First-principles data

DFT (r2SCAN) predicts that CdMoS2 in P-6m2 has a ΔH_f of -0.69 eV per atom. DFT (r2SCAN) predicts that strontium diazenide in I4/mmm has a modulus of rigidity (G) of 38 GPa and a Young's modulus E of 97 GPa. r2SCAN+rVV10 predicts that the (140) face of H6B8O15 in Aem2 has an E_surf of 0.60 J m-2. r2SCAN+rVV10 gives pyrite-type nickel diselenide a volume per atom of 17.9 Å³/atom. In experiments on it, the volume is 17.65 Å³/atom (diffraction). HSEsol gives Ba6Zn6ZrS14 in I4/mcm a calculated minimum direct band gap of 2.60 eV, a calculated band gap with SOC of 2.54 eV, a ρ of 4.54 g cm⁻³ and a decomposition energy ΔE_d (compound minus competing phases) of 4 meV per atom. DFT (r2SCAN) predicts that Sc2Ti7Mo3N15 in Cmc21 (no spin) has a ρ of 5.39 g cm⁻³, a cohesive energy of 6.30 eV per atom and a N(E_F) of 0.128 per eV per atom. r2SCAN+rVV10 gives the (10-13) face of arsenic tritelluride in P63cm an E_surf of 0.31 J m-2. r2SCAN+rVV10 gives the (110) face of gallium(II) selenide in Pnnm a valence band maximum below the vacuum level of 6.10 eV. Experiment gives GaSe (phase not stated) an ionisation energy of 5.4 eV. DFT (r2SCAN) predicts that WReCN in P63/mmc has a volume per atom of 10.5 Å³/atom. r2SCAN+rVV10 gives boron oxyfluoride in Cc a magnetic moment per atom of 0.00 μ_B/atom. DFT (r2SCAN) predicts that LiMn4Pt3 in Pmmm has a maximum local magnetic moment of 3.98 μ_B, a magnetization of 0.00 T, a modulus of the electron spin polarization P(E_F) of 0.00 % and an E(lowest non-FM order) − E(FM) of -137 meV per magnetic atom. r2SCAN+rVV10 predicts that K7P3 in P63/mmc has a ΔH_f of -0.39 eV per atom. r2SCAN+U predicts that MnFeF6 in P-3 (remark: not an altermagnet) has a spin polarisation of the current along its most favourable direction of 0.00 %, a largest altermagnetic band splitting of 0.00 eV and an average altermagnetic (AM) splitting of opposite-spin bands of 0.000 eV. DFT (r2SCAN) gives Hf5Nb3 in P3m1 a volume per atom of 20.6 Å³/atom. hybrid DFT (HSE06) gives Sr5GeAs2 in P-1 a volume per atom of 33.7 Å³/atom. DFT (r2SCAN) predicts that YMgVO4F2 in P-1 (no spin) has a ΔH_f of -3.37 eV per atom.